DFT results

Nd2Ti3O8Br2 (Pbcn) was studied in hybrid DFT (HSE06), where its Heyd–Scuseria–Ernzerhof (HSE06) bulk modulus B equals 79 GPa, its shear modulus calculated with the HSE06 hybrid functional equals 46 GPa and its modulus of elasticity (HSE06) equals 115 GPa.
Within HSE06+D3, ZrSbSe (Immm) is found to have a Heyd–Scuseria–Ernzerhof (HSE06) bulk modulus B of 99 GPa, a shear modulus calculated with the HSE06 hybrid functional of 63 GPa, a modulus of elasticity (HSE06) of 156 GPa, a bulk-to-shear modulus ratio of 1.56 and a minimum shear modulus of 39.7 GPa.
hexagonal cadmium selenide was studied in hybrid DFT (HSE06), where its Heyd–Scuseria–Ernzerhof (HSE06) bulk modulus B equals 50 GPa, its shear modulus calculated with the HSE06 hybrid functional equals 16 GPa and its modulus of elasticity (HSE06) equals 44 GPa. In experiments on CdSe (P63mc), the bulk modulus is 53 GPa (wurtzite), the shear modulus is 15 GPa (polycrystal, 298 K) and the Young's modulus is 50 GPa.
Within hybrid DFT (HSE06), FeTi2O5 (Cmcm) is found to have a Heyd–Scuseria–Ernzerhof (HSE06) bulk modulus B of 189.5 GPa, a shear modulus calculated with the HSE06 hybrid functional of 68 GPa and a modulus of elasticity (HSE06) of 182 GPa.
CdInAlTe4 (I-4) was studied in hybrid DFT (HSE06), where its Heyd–Scuseria–Ernzerhof (HSE06) bulk modulus B equals 25.8 GPa, its shear modulus calculated with the HSE06 hybrid functional equals 16 GPa and its modulus of elasticity (HSE06) equals 39 GPa.
Within HSE06+D3, Cd2ZnTe2Se (Cmc21) is found to have a Heyd–Scuseria–Ernzerhof (HSE06) bulk modulus B of 52 GPa, a shear modulus calculated with the HSE06 hybrid functional of 17 GPa, a modulus of elasticity (HSE06) of 46 GPa, an average acoustic velocity of 1.92 km s⁻¹ and a minimum shear modulus of 13.8 GPa.
Within hybrid DFT (HSE06), calcium magnesium oxide (CaMgO2) (Pmmn) is found to have a Heyd–Scuseria–Ernzerhof (HSE06) bulk modulus B of 134.1 GPa, a shear modulus calculated with the HSE06 hybrid functional of 90 GPa and a modulus of elasticity (HSE06) of 221 GPa.
Cd3Ga2Se6 (R3) was studied in hybrid DFT (HSE06), where its Heyd–Scuseria–Ernzerhof (HSE06) bulk modulus B equals 34.7 GPa, its shear modulus calculated with the HSE06 hybrid functional equals 17 GPa and its modulus of elasticity (HSE06) equals 43 GPa.